Simulation summary

In6Ga [C2/m], Mg substituting for In (next to 2 Ga and 10 In), 1 in 24 / GGA-PBEsol / density of states N(E) averaged over approximately E$_{F}$ ± 0.4 eV: 0.399 states/eV per atom
AgCu6In [P-6m2], neutral Cu vacancy (site 2 of 2), 24-atom cell, from the pure elements / HSE (remark: doubtful: it includes the strain energy of another functional's geometry) / ΔE$_{f}$: 0.71 eV
Cs2AgAuTe2 [P-6m2], (11-20) surface, 4.7 Å film / GGA-PBEsol / calculated minimum direct energy gap: 1.845 eV
HfSnO$_{4}$ [I$\bar{4}$m2], $\mathrm{Sc_{Hf}}$, 1 out of 5 / LAK / total magnetization of the cell: 1 μB / largest atomic spin magnetic moment: 0.117 μB
MgY2F8 [C2/m], (010) surface, 10.5 Å film / r²SCAN / electron affinity: 1.71 eV
TaMo$_{2}$CrN$_{2}$ [P4mm], $\mathrm{C_{N}}$ (next to 4 Cr, 1 Mo and 1 Ta), 1 out of 8 / r2SCAN+rVV10 / density of states N(E) averaged over approximately E$_{F}$ ± 0.4 eV: 0.372 states/eV per atom / spin polarisation of the electronic states near the Fermi level: 6.23 % / total magnetization of the cell: 7.774 μB / largest atomic spin magnetic moment: 2.273 μB
RbKCd2As2 [P-3m1], (11-20) surface, 6.8 Å film / r2SCAN+SOC (remark: doubtful: it includes the strain energy of another functional's geometry) / surface energy σ: 0.49 J/m^2
Ga$_{2}$Al$_{3}$O$_{8}$ [C2/m] / r²SCAN / atomic volume: 9.7 Å³/atom
Ir3Ni4 [I4/mmm], neutral Ni-on-Ir antisite (next to 4 Ir and 8 Ni), 35-atom cell / GGA-PBEsol / spin polarisation of the electronic states near the Fermi level: -6.84 % / largest atomic spin magnetic moment: 0.482 μB
Co$_{2}$PtNiAl$_{4}$ [R$\bar{3}$m], neutral $\mathrm{V_{Co}}$, 32 atoms per supercell, pure elements as reference / PET-OMat-S (machine-learned potential) / ΔE$_{f}$: 0.40 eV
PuAs [Fm$\bar{3}$m] / PBEsol+SOC / density of states N(E) averaged over approximately E$_{F}$ ± 0.4 eV: 2.539 states/eV per atom / largest atomic spin magnetic moment: 4.495 μB / maximum absolute local orbital moment: 2.921 μB [measured: ordered moment = 0.67 μB (for Pu)]
CaF2-type PtAl$_{2}$, $\mathrm{Mn_{Pt}}$, 1 out of 8 / GGA-PBEsol / density of states N(E) averaged over approximately E$_{F}$ ± 0.4 eV: 0.470 states/eV per atom / spin polarisation of the electronic states near the Fermi level: -5.40 % / total magnetization of the cell: 1.296 μB / largest atomic spin magnetic moment: 1.246 μB
GeBi2Te4 [R-3m], W substituting for Bi, 1 in 8 / DD-r2SCANH / calculated widest gap in the density of states around E$_{F}$: 0.512 eV / calculated ε(lowest unoccupied) − ε(highest occupied): 0.512 eV / total magnetization of the cell: 3 μB / largest atomic spin magnetic moment: 2.150 μB [measured: undoped GeBi2Te4 (R-3m): band gap = 0.2 eV (0 K)]
Ag3Cd2BiO6 [C2/m], (010) surface, 15.2 Å film / MACE-MPA-0 (machine-learned potential) / surface energy σ: 0.49 J/m^2
Hf₂Ta₂S₃Se₅ [Pm], 2D sheet, 2 layers / DFT-LDA / density of states N(E) averaged over approximately E$_{F}$ ± 0.2 eV: 0.419 states/eV per atom
Hf$_{2}$NbAg [P4/mmm] / HSE (remark: doubtful: it includes the strain energy of another functional's geometry) / formation energy from the elements: 0.04 eV/atom